Task: estimate the DFT (r2SCAN) result for TiHfW2N4 (Pmm2).
Answer: net moment 0.04 μB per atom

Task: estimate the evGW0@PBEsol result for 2H-WTe2.
Answer: calculated band gap 1.17 eV
In experiments on WTe2 (1T', 6-layer polytype), the band gap is 0.06 eV (quantum spin Hall monolayer on bilayer graphene/6H-SiC, ARPES).

Task: estimate the hybrid DFT (HSE06) result for VMoN (P4/nmm).
Answer: calculated band gap 0.00 eV

Q: What does DFT-PBEsol give for orthorhombic Ga2Al2N3Sb (Amm2, #38)?
A: The energy of formation is -0.31 eV per atom.

Task: estimate the DFT-PBEsol result for tetragonal K3InBr4 (I4/mmm, #139).
Answer: bulk modulus 17 GPa

Q: What does DFT-PBEsol give for MgMoN2 (P63/mmc) (remark: without LO-TO splitting)?
A: The top optical phonon is 780 cm⁻¹.

Task: estimate the DFT-PBEsol result for tetragonal TaGe2 (P4/nmm, #129).
Answer: volume 16.6 Å³ per atom
As measured, TaGe2 (P6222) has a volume of 15.79 Å³/atom (diffraction).

Task: estimate the HSE12 result for cubic Sr2MnTeO6 (Fm-3m, #225) (remark: not the ground state; doubtful).
Answer: hole mass (harmonic mean over directions) 0.794 m_e